Calculated properties

Na3C26(BH4)2 in P1
functional: r2SCAN+rVV10
enthalpy of formation: -0.1 eV per atom

KTaW2Si6N12 in P-62m
functional: r2SCAN meta-GGA
enthalpy of formation: -1.2 eV per atom

gamma-copper(I) bromide in F-43m
functional: r2SCAN meta-GGA
enthalpy of formation: -0.3 eV per atom
observed: formation enthalpy -106 kJ/mol (at 298 K, by solution calorimetry)

SrZnSi in P-6m2
functional: revTPSS
enthalpy of formation: -0.4 eV per atom

CsCr6Ge5Te18 in P-3m1
functional: r2SCAN+rVV10
enthalpy of formation: -0.3 eV per atom

CsGa3Th3Te3 in C2/m
functional: r2SCAN+rVV10
enthalpy of formation: -1.1 eV per atom

RbSiH2F3 in R3m
functional: r2SCAN+rVV10
enthalpy of formation: -2.2 eV per atom

Pr3Si2 in R-3
functional: DFT (PBEsol)
enthalpy of formation: -0.6 eV per atom

Ge(SeO3)(TeO3) in P2_13
functional: r2SCAN+rVV10
enthalpy of formation: -1.3 eV per atom

ScHf2Ge4VSe12 in C2
functional: r2SCAN+rVV10
enthalpy of formation: -0.9 eV per atom

La2SnO2Cl in P4/nmm
functional: r2SCAN+rVV10
enthalpy of formation: -3.0 eV per atom

Li10Zn8N9 in P31m
functional: r2SCAN meta-GGA
enthalpy of formation: -0.4 eV per atom

Lu4Ta12O35S in Cm
functional: HSE06 hybrid DFT
enthalpy of formation: -3.0 eV per atom

zinc titanium nitride in Pna2_1
functional: r2SCAN meta-GGA
enthalpy of formation: -1.1 eV per atom

YPtGe in Pnma
functional: r2SCAN meta-GGA
enthalpy of formation: -1.2 eV per atom

Pr2C24Br5 in C2/m
functional: r2SCAN+rVV10
enthalpy of formation: -0.4 eV per atom

Ta4GeC3 in P63/mmc
functional: DFT (PBEsol)
enthalpy of formation: -0.6 eV per atom

ReAlSi in P4/nmm
functional: vdW-DF-cx
enthalpy of formation: -0.5 eV per atom

YbBe2N2 in I4/mcm
functional: r2SCAN meta-GGA
enthalpy of formation: -1.3 eV per atom

Ti3GeO8 in P-4m2
functional: r2SCAN meta-GGA
enthalpy of formation: -2.9 eV per atom

MgFeIr in P4/nmm
functional: r2SCAN meta-GGA
enthalpy of formation: -0.2 eV per atom

Y5SiTe4 in C2/m
functional: r2SCAN+rVV10
enthalpy of formation: -1.5 eV per atom

Y7Ir6 in I4/mmm, NSP calculation
functional: r2SCAN meta-GGA
enthalpy of formation: -0.8 eV per atom

Sc12Hg6B18O in P31m, NSP calculation
functional: r2SCAN meta-GGA
enthalpy of formation: -0.8 eV per atom

1T-chromium diselenide
functional: r2SCAN meta-GGA
enthalpy of formation: -0.6 eV per atom

PbGa8O12F4 in C2/m
functional: rev-vdW-DF2
enthalpy of formation: -1.9 eV per atom

Ag3Si4H4I3 in P-1
functional: r2SCAN meta-GGA
enthalpy of formation: -0.1 eV per atom

Mg13Mn14O42 in R-3
functional: r2SCAN+U
enthalpy of formation: -2.3 eV per atom

Ce2Ho3Pa3O16 in P-4m2
functional: HSE06 hybrid DFT
enthalpy of formation: -3.8 eV per atom

KSc21Te32 in P2/m
functional: r2SCAN+rVV10
enthalpy of formation: -1.4 eV per atom

Lu2MgHfO6 in P21/c
functional: r2SCAN meta-GGA
enthalpy of formation: -3.6 eV per atom

W3PoTe12O48 in P-1
functional: r2SCANh
enthalpy of formation: -1.1 eV per atom